Y2Sc4InGaC2 (space group I4/mmm) / r²SCAN+D3(BJ) / ΔH_mix relative to YSc2InC (P4/mmm) and YSc2GaC (P4/mmm): 3.499 meV/atom
trigonal ordered In0.75Al0.25N (space group #156), Al-site Sn (site 2 of 2), Sn doping level: 25% / HISS (remark: doubtful) / total spin magnetic moment of the cell: 0.129 Bohr magnetons / maximum spin magnetic moment on a single atom: 0.044 Bohr magnetons
rhombohedral lead metastannate (space group #167), (11-20)-oriented surface, 8.7 Å thin film / PBEsol / surface energy: 1.10 J m-2
tetragonal SrPd2GeP (space group #107) / vdW-DF3-opt2 / D(E) averaged from about 0.4 eV below to about 0.4 eV above E_F: 0.495 states/eV per atom
Ta4RuRh3Ga2Al2 (space group Imm2) / HISS / volume per atom: 14.9 Å^3/atom
tetragonal YbCuAs2 (space group #129) / PBEsol / volume per atom: 17.7 Å^3/atom; vs observed: volume = 17.98 Å³/atom (diffraction)
tetragonal Sr2MgPd4Si3 (space group #115) / HSE06 / D(E) averaged from about 0.4 eV below to about 0.4 eV above E_F: 0.425 states/eV per atom
orthorhombic TiNb2Mo3 (space group #38), (010)-oriented surface, 6.8 Å thin film / r²SCAN+D3(BJ) / workfunction: 4.69 eV
thortveitite (scandium pyrosilicate) (space group #12), Si-site Mn, 1 out of 6 / r2SCAN / total spin magnetic moment of the cell: 2.999 Bohr magnetons / maximum spin magnetic moment on a single atom: 2.614 Bohr magnetons
Sr2FeNiO6 (space group Fm-3m), neutral O vacancy, 40-atom cell / r2SCAN / average outward movement of the atoms coordinating the defect site: 0.113 Å / greatest distance moved by any host atom: 0.150 Å
cubic MgZrRuRh (space group #216) / SevenNet-0 (machine-learned potential) / wavenumber of the lowest-lying optical phonon at the Brillouin zone centre (negative if imaginary): 105.1 cm-1
monoclinic MgHf3ZrN5 (space group #8) / r2SCAN / D(E) averaged from about 0.4 eV below to about 0.4 eV above E_F: 0.202 states/eV per atom / ΔH_mix relative to MgHf4N5 (I4/m) and MgZr4N5 (I4/m): -1.368 meV/atom
cubic Ta3Pd (space group #223), neutral interstitial C, Pd-rich environment, 32 atoms per supercell / r2SCAN / E_form: 1.35 eV
orthorhombic Pd4Au3 (space group #71), (001)-oriented surface, 9.9 Å thin film / r2SCAN / D(E) averaged from about 0.2 eV below to about 0.2 eV above E_F: 1.032 states/eV per atom
tetragonal Ta8Sn (space group #139), (100)-oriented surface, 14.7 Å thin film / r²SCAN+SOC / workfunction: 4.06 eV
orthorhombic GaSF (space group #58), two-dimensional structure, 3-layer / r²SCAN+D3(BJ) / ionization potential (IP): 8.73 eV